Simulation summary

According to DFT-PBE, Ni2MnIn [No. 225] has an electronic density of states near the Fermi level (within about 0.2 eV) of 0.661 states/eV per atom, an average Fermi velocity of 4.602 10⁵ m/s, a spin polarisation of the electronic states near the Fermi level of -33.07 % and a max. atomic spin moment ms of 3.462 μ_B. In the lab, it shows an ordered moment of 3.7 μB (for Mn, 15 K, XMCD).